SbVS4 in P-6m2 / rev-vdW-DF2 / net moment: 0.12 μB/atom
orthorhombic boron nitride in Fmm2, uniaxial strain ∥ [010]: -1% / GFN1-xTB (tight binding) / lowest optical phonon at the zone centre (negative if imaginary): 634.6 cm⁻¹
trigonal MoReS8W2 in P3m1, at 2 GPa / PBE / density of states within about 0.4 eV of the Fermi level: 0.244 states/eV per atom
Be3MgO4 in I-42m / MACE-MPA-0 (machine-learned potential) (remark: without LO-TO splitting) / top optical phonon: 762 cm-1
trigonal MoS2Se6W3 in P3m1, uniaxial strain ∥ [11-20]: +2.4% / GFN1-xTB (tight binding) / mean electron mass: 0.63 m_e
Ti4PtNi3Si4 in Pm, +2.4% biaxial strain in the (001) plane / PBEsol / volume: 13.7 Å³/atom
Mn2AsP2 in P63/mmc, +0.75% biaxial strain in the (11-20) plane / optB88-vdW / density of states within about 0.2 eV of the Fermi level: 0.720 states/eV per atom
IrNiSi2 in Pmm2 / r2SCAN / volume: 12.5 Å³/atom
RbScF4 in P4/mbm / PET-MAD-S 1.6 (machine-learned potential) / volume: 16.9 Å³/atom
HfS2SnTe2, 2D sheet / PBE / calculated band gap: 0.00 eV
rhombohedral Al4AsGaP4 in R3m / HSE06+D3(BJ) / calculated band gap: 2.08 eV
W in Im-3m / PBE / volume: 16.0 Å³/atom; vs observed: volume = 15.85 Å³/atom (298 K, diffraction)
orthorhombic Al6Ru3Ti in Amm2, at 5 GPa / r2SCAN / lattice constant a: 4.318 Å / lattice constant b: 4.315 Å / lattice constant c: 14.70 Å / density: 6.219 g/cm³ / mean distance to the nearest neighbour: 2.548 Å / shortest distance from Al to its first shell of neighbours: 2.492 Å
tetragonal La2MgO4 in I4/mmm, (001)-plane biaxial strain: +1.6% / r2SCAN / energy relative to the unstrained cell: 4.904 meV/atom / mean in-plane stress, positive in tension: 3.730 GPa
rhombohedral Ca2Mg2MnO5 in R-3m / r2SCAN / net moment: 0.00 μB/atom
CoFeTe2, 2D sheet, in-plane εxx = εyy = +2.25% / PBEsol (remark: doubtful) / mean distance to the nearest neighbour: 2.466 Å / height between the outermost atoms: 3.088 Å / shortest distance from Fe to its first shell of neighbours: 2.466 Å / longest distance from Fe to its first shell of neighbours: 2.720 Å
hexagonal Al3C4Ta2 in P63/mmc, at 5 GPa / r2SCAN / lattice constant a: 3.262 Å / lattice constant c: 21.30 Å / density: 8.304 g/cm³ / mean distance to the nearest neighbour: 2.038 Å / shortest distance from Ta to its first shell of neighbours: 2.195 Å / longest distance from Ta to its first shell of neighbours: 2.427 Å
cubic AsGePd in F-43m / MACE-MPA-0 (machine-learned potential) / energy of formation: -0.20 eV/atom
high-temperature hexagonal CsCuCl3 in P63/mmc / r2SCAN+rVV10 / net moment: 0.20 μB/atom
M'-yttrium tantalate / HSE03 / calculated smallest direct gap: 5.775 eV; vs observed: YTaO4 (C2/c): band gap = 5.0 eV (transmittance)
rhombohedral CGe4Si4Ta in R3m / PET-MAD-S 1.6 (machine-learned potential) / energy of formation: 0.33 eV/atom
KCuZrS3 in Cmcm / LAK (remark: doubtful) / mean electron mass: 0.88 m_e
HfSi2N4 in Pm / PBE / energy of formation: -1.00 eV/atom
TiVCo2Si2 in P21/m / r2SCAN (remark: doubtful: it includes the strain energy of another functional's geometry) / energy of formation: -0.66 eV/atom